In4AlP5 in Imm2, at 2 GPa by HSE06@PBE => theoretical energy band gap 1.73 eV; vs observed: Al0.2In0.8P (P63mc): band gap 1.8 eV (nanostructure, 300 K, broad cathodoluminescence peak assigned to the shell)
Ga$_{5}$InP$_{6}$ in Cm, sheared by +2.4% between the [100] and [001] axes by HSE06@PBE => theoretical energy band gap 1.80 eV
CdO$_{3}$Sn in R32, -3% (0001) biaxial strain by HSE06 => theoretical energy band gap 2.16 eV; vs observed: unstrained CdO3Sn (Pnma): band gap 3.0 eV (powder)
δ-WN in P-6m2 by PW91 => theoretical energy band gap 0.00 eV
ordered AlP$_{0.8}$As$_{0.2}$ in Cm by SCAN => directionally averaged hole effective mass (harmonic mean) 0.380 m₀
Ni$_{4}$O$_{5}$Zn in Immm, -1.5% (001) biaxial strain by rigid-ion Morse (force field) => ΔE vs. the undeformed cell 5.158 meV atom⁻¹, average of the two in-plane principal stresses (tension taken as positive) -6.143 GPa
IrPd$_{3}$Si$_{4}$ in Pm, under uniaxial strain of +3% in the [001] direction, other dimensions fixed by PBE => ⟨d$_{NN}$⟩ 2.449 Å, shortest bond length from Pd to its first coordination sphere 2.434 Å, longest Pd–X distance (X = first-shell neighbor) 3.031 Å
MgSbSe$_{3}$ in R$\bar{3}$ by PBE+D3 => directionally averaged hole effective mass (harmonic mean) 0.823 m₀
CoCuNb in Imma, [001] axis strained uniaxially by -1.2% by PBEsol => magnetic moment per atom 0.10 μB per atom
B2 AlRu, +2.4% (001) biaxial strain by LDA (remark: without LO-TO splitting) => highest phonon wavenumber at q = 0 (without LO–TO splitting) 312 cm^-1
AlLuO$_{5}$Zr in Amm2, under 6 GPa by PBEsol => directionally averaged hole effective mass (harmonic mean) 1.747 m₀
ordered Cd$_{0.2}$Mg$_{0.8}$S in R3m by r2SCAN => directionally averaged hole effective mass (harmonic mean) 0.651 m₀